With r2SCAN+rVV10, we obtain for HfTaB₄ [P6/mmm] a volumetric mass density of 11.83 g/cm^3, an E_hull (compound itself excluded from the hull) of 17 meV/atom, a cohesive energy of the solid of 7.61 eV atom⁻¹ and a D(EF) of 0.20 per eV per atom.
Calculations on RbAuTe [Cmcm] (temperature: 600, doping: 20) with a constant relaxation time in r2SCAN with spin-orbit coupling yield a Seebeck coefficient at 600 K and an electron concentration of 10²⁰ cm⁻³ in the constant relaxation time approximation of -139 μV K⁻¹ and a S (p-type, 10²⁰ cm⁻³, 600 K, constant τ) of 186 μV K⁻¹.
With PBEsol, we obtain for Y₂RuH₆ [Fm3̄m] a volumetric mass density of 5.45 g/cm^3 and a D(EF) of 0.34 per eV per atom.
Calculations on Ag₂TeBr₆ [P3̄1m] with r2SCAN+rVV10 yield a V/N of 29.6 Å3/atom.
With r2SCAN, we obtain for Mg4Pt5ZnGe5 [I-4] a spectral width of the hyperbolic region of 0.00 eV, a chroma C* of 38, a L* value of 89, a colour coordinate a* of -6, a b* of 37 and a plasma energy (minimum over polarisation directions) of 6.19 eV.
Calculations on MgRhH2 [P4/mmm] with r2SCAN yield a ΔEf of -0.41 eV atom⁻¹.
With PET-MAD, quasi-harmonic to first order, on a structure that the potential relaxed and DFT didn't, we obtain for PaNi₂ [Fd3̄m] a direction-averaged linear CTE at 300 K (MLIP) of 16.5 ppm/°C, an average coefficient of linear thermal expansion between 300 and 1000 K from a machine-learned interatomic potential of 16.9 ppm/°C, a MLIP-predicted mode-averaged Gruneisen parameter at T = 300 K of 3.20, a MLIP-predicted isochoric thermal pressure coefficient at 300 K of 8.54 MPa/K, a MLIP-predicted coefficient of thermal expansion αa at 300 K of 16.5 ppm/°C and an αb (300 K, MLIP) of 16.5 ppm/°C.
With PBEsol, we obtain for La₄Ac₂B₂N₇ [C2/m] a total magnetic moment per atom of 0.00 μ_B/atom.
Calculations on Li₂TiP₂ [P3̄m1] with r2SCAN yield a maximum phonon frequency ω_max at the Gamma point (no NAC) of 454 cm^-1, a lowest optical phonon frequency of 204 cm^-1 and an rms vibrational wavenumber of 307 cm^-1.
With r2SCAN+rVV10, we obtain for Y3Rh2Si3 [Cmcm] a V/N of 19.0 Å3/atom.
Calculations on Be₂AlCN [R3m] with r2SCAN yield a V/N of 8.3 Å3/atom.
With r2SCAN+D4, we obtain for AlSiCN [P3m1] a me* of 0.46 mₑ.
Calculations on ErNb4C5 [R-3m] with r2SCAN yield a shear modulus of 193 GPa and an elastic modulus (E) of 469 GPa.
Calculations on tantalum tetratelluride [P4/mcc] with r2SCAN+rVV10, from the optical spectrum yield a free-carrier plasma energy of 2.43 eV.
Calculations on ScAlSe3 [Cmc21] with r2SCAN, of the electrons alone, at long wavelengths yield an optical anisotropy Δn of 0.347 and a refraction index of 2.532.
With r2SCAN, we obtain for CsTlCl₂ [Pm] a V/N of 36.1 Å3/atom.
With r2SCAN, we obtain for Sr2H2Se [I4/mmm] a ΔEf of -1.30 eV atom⁻¹.
Calculations on NaZnP [P6̄m2] with r2SCAN yield a V/N of 20.6 Å3/atom.
With r2SCAN, we obtain for Co₃Ge₂Si [P6̄2m] a total magnetic moment per atom of 0.00 μ_B/atom.
Calculations on Ag₂GaSe₂Br [I4̄m2] with HSE06 yield a total magnetic moment per atom of 0.00 μ_B/atom.
With r2SCAN, we obtain for LiAlB₂ [R3̄m] a ΔEf of -0.15 eV atom⁻¹.
Calculations on NaSbBr₂F₂ [P1̄] (gap: HSE06, wavelength: 589, thickness: 500) with r2SCAN yield a calculated Kane energy EP of the lowest direct interband transition of 0.00 eV.
Calculations on Pd₃Tl₂S₂ [R3̄m] with PBEsol yield a bulk resistivity at room temperature of 53.5 μΩ cm.
With r2SCAN, we obtain for Ti₂CN [Fd3̄m] a calculated band gap Eg of 0.00 eV.
Calculations on Ac3CuSnO7 [P63] with r2SCAN yield a ΔEf of -2.74 eV atom⁻¹.
Calculations on Lu₂NiZn [Fm3̄m] with r2SCAN, from the optical spectrum yield a free-carrier plasma energy of 4.75 eV.
Calculations on LiAcSb₂Se [P4/nmm] (wavelength: 1064, thickness: 10) with PBEsol, for the best-conducting or the mean polarisation (remark: above a zero of ε1 at 2.71 eV that is too damped to count) yield a lowest plasmon energy ħω_p (highest-conductivity or averaged polarization) of 13.11 eV.
Calculations on Cs₂MgI₄ [I4/mmm] with r2SCAN+rVV10 yield a calculated band gap Eg of 3.23 eV.
With DD-RSH-CAM with spin-orbit coupling, we obtain for Sr₄SnTe₅ [Imm2] a calculated smallest vertical gap relative to the band gap Eg, both from DD-RSH-CAM of 0.00 eV.
Calculations on Zr2SbP [P63/mmc] with PBEsol yield a square-wire resistivity ρ (w = 8 nm, T = 300 K) of 65.3 μΩ cm.
With r2SCAN, of the electrons alone, at long wavelengths, we obtain for ErScO₃ [R3̄] a refraction index of 2.027 and an optical anisotropy Δn of 0.065.
Calculations on LiNbO3-type magnesium metagermanate with r2SCAN yield a V/N of 9.4 Å3/atom. In experiments on MgGeO3 (C2/c), the volume is 10.88 Å³/atom (293 K, diffraction).